Simulation summary

* Sn6S2SeTe3 in Pmmm, #47: r²SCAN ρ_calc 5.880 g cm⁻³, average nearest-neighbor distance 3.059 Å, a-axis length 4.348 Å, b 6.159 Å, lattice parameter c 13.06 Å, ⟨d⟩ from the Sn site to its 6 NNs 3.078 Å
* Fe5CoNi in Cm, #8: PET-OMat-S (machine-learned potential) lowest zone-centre optic mode frequency (negative when imaginary) 156.5 cm⁻¹
* Ni7Pd2 in P-62m, #189: r²SCAN atomic volume 11.8 Å³ per atom
* CH3N3O2Se in P-1, -0.8% biaxial strain in the (010) plane: HISS (remark: doubtful) average electron effective mass 3.36 m₀
* CaMoF6 in Fm-3m, #225: GGA-PBEsol D(E) averaged from about 0.2 eV below to about 0.2 eV above EF 0.918 states/eV per atom, spin polarization ratio near the Fermi energy 100 %, maximum site-projected spin moment 1.679 μ_B
* α-O, at 3 GPa: rVV10 maximum site-projected spin moment 0.646 μ_B
* Ge2SnSi3C6 in P1, #1: r2SCAN+rVV10+SOC formation energy 0.49 eV/atom
* Pt5Ag in P4/mmm: r²SCAN a-axis length 2.781 Å, lattice parameter c 12.09 Å, ρ_calc 19.25 g cm⁻³, average nearest-neighbor distance 2.780 Å, shortest Pt nearest-neighbour distance 2.779 Å, longest Pt bond length in the first coordination shell 2.885 Å
* TaNiGe in Pnma, #62: LDA atomic volume 13.5 Å³ per atom
* SnZrO3 in P4mm, #99, uniaxial strain ε = +0.5% along [110]: rSCAN calculated min. direct gap 2.378 eV
* Cd2Ge3O8 in C2/m, #12: r²SCAN average electron effective mass 0.26 m₀
* RuCoAl2 in P4/mmm: SevenNet-l3i5 (machine-learned potential) formation energy -0.67 eV/atom
* Sn3O4 in P21/c, +1.5% uniaxial strain along [001]: B3LYP calculated band gap 3.03 eV [expt.: Sn3O4 (P21/c): band gap 2.46 eV (powder, nanostructure, UV-vis diffuse reflectance)]
* CaCu3O4 in Pm-3n: LDA atomic volume 10.1 Å³ per atom
* YB2C2 in P4/mbm: r²SCAN D(E) averaged from about 0.2 eV below to about 0.2 eV above EF 0.180 states/eV per atom
* AgCu5P in P4/mmm, #123: MACE-MPA-0 (machine-learned potential) lowest zone-centre optic mode frequency (negative when imaginary) 91.06 cm⁻¹
* YTeF in P6_3/mmc, #194, uniaxial strain ε = +2.4% along [11-20]: HSE calculated band gap 1.13 eV
* Mn3FeB3C in Pm, +1.6% biaxial strain in the (001) plane: HISS calculated band gap 0.00 eV
* Sc3Sb2Se in Immm: HSE atomic volume 23.5 Å³ per atom
* Ag3Pd5 in Cm, #8: HSE D(E) averaged from about 0.2 eV below to about 0.2 eV above EF 0.563 states/eV per atom
* V6OsCo in Pm-3, #200: RPA@r2SCAN formation energy -0.24 eV/atom
* CoAg4Cu3 in P3m1: SCAN+rVV10 (remark: doubtful: it includes the strain energy of another functional's geometry) formation energy 0.18 eV/atom
* Li2WS4 in I-42m, #121: LDA (remark: doubtful: it relaxed to a cell whose proportions differ from the given one's by over 8%) bulk modulus B 20 GPa
* In2Al4P5Sb in P3m1, #156: GGA-PBEsol calculated band gap 0.23 eV
* Pb2Hf7O16 in R-3, +1.8% shear strain between [1-100] and [0001]: PET-MAD-S 1.6 (machine-learned potential) strain energy 1.162 meV per atom, shear stress σs 1.659 GPa
* Cs2Hg2Br2I3Cl in Pm, +1.6% uniaxial strain along [001], other dimensions held: r²SCAN (remark: doubtful: the cell may not be fully relaxed) orientationally averaged effective hole mass (harmonic average) 1.878 m₀
* In5AlN3P3 in P3m1: PET-OMAD-S (machine-learned potential) elastic modulus C44 29.80 GPa, Hill-averaged Poisson ratio 0.323, empirically predicted hardness HV 5.465 GPa, longitudinal sound speed in the polycrystalline material 5.119 km/s, aggregate shear-wave velocity VS 2.617 km/s, Debye temperature from elastic wave velocities 325.6 K
* BaScSiF in P4/nmm, #129: SevenNet-0 (machine-learned potential) VRH shear modulus G 20.18 GPa, Young's modulus (Voigt–Reuss–Hill average) 52.92 GPa, elastic modulus C11 64.65 GPa, elastic modulus C12 36.62 GPa, elastic modulus C13 39.28 GPa, elastic modulus C33 61.10 GPa
* Mn3Sn in P6_3/mmc, #194: GGA-PBEsol net magnetization 1.25 Bohr magnetons per atom
* HfFeIr6 in Fm-3m, #225: GGA-PBEsol (remark: not the ground state) D(E) averaged from about 0.2 eV below to about 0.2 eV above EF 1.056 states/eV per atom, spin polarization ratio near the Fermi energy 30.28 %, maximum site-projected spin moment 2.418 μ_B
* MnFe2Ni2Ir7 in Cmm2, #35: HISS calculated band gap 0.00 eV
* Cd2LaRh in Cmcm, +1% uniaxial strain along [010]: PBEsol+DMFT largest local d moment surviving at long times in the paramagnet 0.030 μ_B, highest instantaneous on-site magnetic moment of the d electrons 1.089 μ_B, quasi-particle mass in units of the bare band mass 1.036